Simulation summary

Within r2SCAN+rVV10, neutral copper on the rhodium site in ScRhCuSi$_{2}$ (I$\bar{4}$m2) (25-site supercell) is found to have an electronic density of states near the Fermi level (within about 0.4 eV) of 0.473 states/eV per atom.
A two-dimensional (2D) nanosheet of WSSe (Pnma) (1-layer slab) was studied in DFT (r2SCAN), where its hole effective mass m$_{h}$* harmonically averaged over directions equals 0.410 m₀.
Within MACE-MPA-0 (machine-learned potential), HfTa$_{2}$Al$_{2}$ (P4/mbm) is found to have a V/N of 17.6 Å³/atom.
Within HISS, the W$_{7}$Ag(010) surface (Cmmm) (8.9 Å slab) (remark: doubtful: it includes the strain energy of another functional's geometry) is found to have a specific surface energy of 3.45 J/m².
The (110) surface of Y3AgCu2 (P4/mmm) (4.9 Å film) was studied in DFT (r2SCAN), where its mean nearest-neighbor separation equals 2.781 Å, its film thickness (nucleus to nucleus) equals 2.587 Å and its shortest nearest-neighbor distance equals 2.749 Å.
Within r2SCAN+SOC, a two-dimensional (2D) nanosheet of HfTaTi$_{2}$Se$_{8}$ (Cm) (2-layer-thick film) is found to have a work function Φ of 5.19 eV.
Within DFT (PBEsol), the Ca$_{2}$MnN$_{3}$(001) surface (P$\bar{1}$) (5.8 Å slab) is found to have a mean nearest-neighbor separation of 1.919 Å, a film thickness (nucleus to nucleus) of 4.726 Å and a shortest nearest-neighbor distance of 1.642 Å.
Within DFT (r2SCAN), Ti$_{3}$In (Cmcm) is found to have a unit-cell edge length a of 5.902 Å, a length of lattice vector b of 10.22 Å, a lattice parameter c of 4.774 Å, a theoretical density of 5.958 g/cm³, a mean nearest-neighbor separation of 2.929 Å and a mean interatomic distance between indium and its 12 nearest neighbouring atoms of 2.945 Å.
Within hybrid DFT (HSE06), a tellurium substitutional on arsenic (site 2 of 6) in In$_{6}$GaAs$_{6}$Sb (Cm) (substitution level 1/18) is found to have a calculated energy separation between the highest filled and lowest empty states of 0.000 eV.
the ZrGaSe(100) surface (P4/nmm) (9.1 Å slab) was studied in rev-vdW-DF2, where its work function Φ equals 4.42 eV.
Within SCAN, Cr$_{12}$GaSn$_{2}$ (I4/m) is found to have an electronic density of states near the Fermi level (within about 0.4 eV) of 0.610 states/eV per atom.
The (100) surface of Ti6C2N (P42/mnm) (7.4 Å film) was studied in DFT (r2SCAN), where its work function Φ equals 2.98 eV.
ZrNbTa$_{2}$Si$_{2}$ (P4mm) was studied in DFT (r2SCAN), where its electronic density of states near the Fermi level (within about 0.4 eV) equals 0.407 states/eV per atom.
Neutral chromium on the niobium site in Nb$_{2}$CrMn (P4/mmm) (vs. pure elements, 32 atoms/cell) was studied in DFT-LDA (remark: doubtful: it includes the strain energy of another functional's geometry), where its ΔE$_{f}$ equals 1.06 eV.
Within hybrid DFT (HSE06), FeAsO$_{4}$ (Pmn2$_{1}$) (remark: not the ground state) is found to have a largest on-site spin moment of 4.266 μB. When FeAsO4 (P21/c) is measured, the ordered moment is 4.01 μB (for Fe, 4.2 K, time-of-flight neutron powder diffraction).
CrFe$_{3}$Ir$_{4}$ (I4/mmm) was studied in DFT (PBEsol) (remark: doubtful), where its lowest q = 0 optical phonon frequency ν$_{opt}$ (minus sign if imaginary) equals 92.75 1/cm.
A titanium substitutional on tungsten in HfNb$_{3}$WC$_{5}$ (R3m) (substitution level 1/4) was studied in DFT (PBEsol), where its substitution energy E$_{sub}$ equals -2.61 eV.
Within r2SCAN+D3(BJ), a neutral arsenic-site vacancy in AsP (P3m1) (36-site supercell) is found to have an electronic density of states near the Fermi level (within about 0.4 eV) of 0.196 states/eV per atom.
Within PBE0, a neutral iron-site vacancy in Sr$_{3}$HfFe$_{2}$O$_{9}$ (P$\bar{3}$m1) (45-site supercell) (remark: doubtful) is found to have a calculated largest spacing between adjacent energy levels near the Fermi level of 0.461 eV and a calculated energy separation between the highest filled and lowest empty states of 0.000 eV.
Within PET-OMat-S (machine-learned potential), PtPd4Cu4 (I4/mmm) is found to have an elastic stiffness c44 of 77.35 GPa, a VRH Poisson's ratio of 0.359, a polycrystalline longitudinal sound velocity of 4.458 km/s, a shear sound speed (polycrystalline) of 2.093 km/s and a Θ$_{D}$ (elastic) of 291.6 K.
Sn substituting for As (site 1 of 4) in Hf3Ni4As4 (P1) (1 in 12) was studied in optB88-vdW, where its electronic density of states near the Fermi level (within about 0.4 eV) equals 0.386 states/eV per atom.
Within HSE12, Ba$_{6}$FeCoC$_{8}$ (P$\bar{1}$) is found to have a calculated energy band gap of 0.00 eV.
Within DFT (r2SCAN), a silver substitutional on palladium in ScPdNi$_{2}$ (P4/mmm) (substitution level 1/8) (remark: doubtful) is found to have a net spin magnetic moment per cell of 3.913 μB.
NbTe$_{2}$ (P$\bar{6}$m2) was studied in DFT (r2SCAN), where its electronic density of states near the Fermi level (within about 0.4 eV) equals 0.745 states/eV per atom.
An yttrium substitutional on scandium in ScPdSi (P31m) (substitution level 1/9) was studied in rev-vdW-DF2, where its electronic density of states near the Fermi level (within about 0.4 eV) equals 0.545 states/eV per atom.
Within DFT (PBEsol), a cobalt substitutional on iron in CaRuFeSi$_{2}$ (I$\bar{4}$m2) (substitution level 1/5) is found to have a degree of spin polarisation around E$_{F}$ of -25.33 %, a net spin magnetic moment per cell of 3.281 μB and a largest on-site spin moment of 0.871 μB.
the Pd$_{5}$Ag$_{4}$(100) surface (I4/mmm) (16.8 Å slab) was studied in DFT-LDA, where its electronic density of states near the Fermi level (within about 0.2 eV) equals 0.691 states/eV per atom.
the In$_{8}$Sn(110) surface (I4/mmm) (20.4 Å slab) was studied in DFT (PBEsol), where its work function Φ equals 4.07 eV.
Within DFT-LDA, the Ti$_{6}$CSb$_{2}$(111) surface (Fm$\bar{3}$m) (14.3 Å slab) is found to have a work function Φ of 3.80 eV.
the BaMg$_{2}$Ge$_{2}$(100) surface (I4/mmm) (4.6 Å slab) was studied in rVV10, where its specific surface energy equals 0.82 J/m².
Within SevenNet-l3i5 (machine-learned potential), HfZr$_{2}$Se$_{3}$TeS$_{2}$ (Cm) (remark: doubtful: it includes the strain energy of another functional's geometry) is found to have a formation energy referenced to the Cm phases of HfZr$_{2}$Se$_{3}$Te$_{3}$ and HfZr$_{2}$Se$_{3}$S$_{3}$ of 1.875 meV/atom.
the CuZn$_{2}$P$_{2}$O$_{8}$(001) surface (P$\bar{1}$) (6.1 Å slab) was studied in DFT (PBEsol), where its total magnetic moment per atom equals 0.08 Bohr magnetons per atom.